Computed values

compound; symmetry; case; method; remark; result; expt.
SnZnCu2S4; I-42m, no. 121; Nb dopant on a Sn site, 1-in-4 replacement; DFT (r2SCAN); -; "lattice constant a 5.416 Å; c 10.74 Å; mean distance between the dopant and its 4 nearest neighbours 2.364 Å; change in cell volume per atom -0.656 %"; -
HfNb3O8; Pmmm, no. 47; -; DFT (r2SCAN); -; "lattice constant a 3.021 Å; b 6.865 Å; c 6.941 Å; D_calc 6.752 g cm⁻³; mean nearest-neighbour distance 2.031 Å; average bond length from Nb to its 6 closest atoms 2.059 Å"; -
BaGa2Ge2; P-3m1; -; DFT (r2SCAN); -; "lattice constant a 4.299 Å; c 7.757 Å"; -
In7Te10; R32, no. 155; -; hybrid DFT (HSE06); -; "lattice constant a 15.32 Å; c 19.19 Å"; a = 14.873, c = 18.91 Å (diffraction)
SnCu3; P6_3/mmc, no. 194; Au dopant on a Sn site, dopant: Au, 25%; DFT (r2SCAN); -; "lattice constant a 5.431 Å; c 4.305 Å; mean distance between the dopant and its 12 nearest neighbours 2.706 Å; change in cell volume per atom -2.136 %"; -
chalcopyrite SnCdAs2; -; -; DFT (PBEsol); doubtful: the k-mesh, or the interpolation on it, may be too coarse; "lattice constant a 6.170 Å; c 11.78 Å"; a = 6.093 Å
W2Rh9Zn; P4/mmm; Co substituting for Rh (site 4 of 4), 11.1% Co; DFT (r2SCAN); -; "lattice constant a 3.801 Å; c 11.37 Å; mean distance between the dopant and its 12 nearest neighbours 2.655 Å; change in cell volume per atom -2.042 %"; -
SnLa3O3; C2/m, no. 12; Ga dopant on a Sn site, 1-in-4 replacement; DFT (r2SCAN); -; "lattice constant a 14.58 Å; b 3.998 Å; c 12.59 Å; mean distance between the dopant and its 21 nearest neighbours 3.858 Å; change in cell volume per atom -0.975 %"; -
Nb2Zr3Ge3; P6_3/mcm, no. 193; Sn dopant on a Ge site, 1-in-12 replacement; DFT (r2SCAN); -; "lattice constant a 7.967 Å; c 5.463 Å; mean distance between the dopant and its 11 nearest neighbours 2.951 Å; change in cell volume per atom 1.234 %"; -
CrSi4P4; P1, no. 1; Pb dopant on a P site (site 1 of 4), 1-in-16 replacement; DFT (PBEsol); -; "lattice constant a 4.992 Å; b 5.673 Å; c 6.216 Å; mean distance between the dopant and its 4 nearest neighbours 2.597 Å; change in cell volume per atom 2.774 %"; -
Al12Sr; C2/m, no. 12; Ge dopant on an Al site (site 3 of 3), 1-in-24 replacement; DFT (r2SCAN); -; "lattice constant a 10.78 Å; b 9.370 Å; c 5.377 Å; mean distance between the dopant and its 10 nearest neighbours 2.898 Å; change in cell volume per atom 0.260 %"; -
HInO2; P213; Pb substituting for In, 1 in 8; DFT (r2SCAN); -; "lattice constant a 5.398 Å; mean distance between the dopant and its 6 nearest neighbours 2.348 Å; change in cell volume per atom 3.086 %"; -